DFT results

green phase BaTm2CuO5 was studied in r²SCAN+D3, where its a-axis length equals 11.970 angstrom, its unit-cell parameter b equals 5.577 angstrom and its c equals 7.009 angstrom. Experimentally, BaTm2CuO5 (Pnma) has a = 12.095, b = 5.6, c = 7.06 Å (diffraction, on the paper's own axes). Within vdW-DF-cx, ZnSc2S4 (space group Fd-3m) is found to have an a-axis length of 10.424 angstrom. As measured, ZnSc2S4 (Fd-3m) has a = 10.481 Å (cubic spinel, powder X-ray diffraction). zincblende CuI was studied in PBEsol, where its a-axis length equals 5.944 angstrom. Experiment gives it a = 6.06 Å (zincblende). Within HSEsol, hcp Tc (space group P6_3/mmc) is found to have a ΘD of 475 K. Experiment gives it a Debye temperature of 411 K (A3).